SiC [P3m1], +2.4% (10-10) biaxial strain, out-of-plane dimension fixed by HSE06@PBE -> theoretical smallest valence-to-conduction band gap at the same k-point 3.863 eV; vs experiment: unstrained SiC (3C, F-43m): smallest direct gap 6.0 eV (298 K)
Pb2SnSeTe2 [P-3m1] by PET-OMat-S (machine-learned potential) -> volume 32.8 Å³ per atom
Sn3ZrC4 [P-43m] by HSE06@PBE -> theoretical smallest valence-to-conduction band gap at the same k-point 3.081 eV
β-Ga2O3 [C2/m] by DFT-PBEsol -> bulk elastic modulus 170 GPa; vs experiment: bulk modulus 182.6 GPa (single crystal, resonant ultrasound spectroscopy)
CuAu2Fe [C2/m], 3 GPa by EAM (force field) -> volume 14.1 Å³ per atom
GaIn3Te4 [I422] by DFT-PBEsol -> volume 29.4 Å³ per atom
AlGaAsP [Pm], uniaxially strained by -1.5% along [010] by GFN1-xTB (tight binding) -> energy relative to the unstrained structure 1.484 meV/atom, σ_uniaxial (tensile > 0) -1.455 GPa
SnS2 [I4/m], uniaxially strained by -1.5% along [001] by DFT-PBEsol -> average transverse strain 0.682 %